Ni3 Pd1 (R-3m, #166) / DFT (LDA) / magnetic moment: 0.54 μ_B/atom [experimental value: Ni0.75Pd0.25 (alloy, Fm-3m): saturation moment per atom = 0.59 μB]
Cd3 Se4 Sn1 (I-42m, #121), Pb-on-Sn substitution (PbSn), site fraction 1/4 / DFT-r2SCAN / unit cell dimension a: 6.308 angstrom / c-axis lattice parameter: 12.51 angstrom / mean dopant-site bond length (CN = 4): 2.936 angstrom / relative change in volume per atom: 0.282 %
GdAlO3 perovskite (Pnma), Zn substituting for Al, 1 in 8 / DFT-PBEsol / unit cell dimension a: 5.372 angstrom / lattice parameter b: 7.447 angstrom / c-axis lattice parameter: 5.240 angstrom / mean dopant-site bond length (CN = 6): 2.017 angstrom / relative change in volume per atom: 1.678 %
Pt3 Sn1(0001) (P6_3/mmc, #194), 6.9 Å slab / DFT-PBEsol / average DOS within approximately ±0.2 eV of the Fermi level: 1.009 states/eV per atom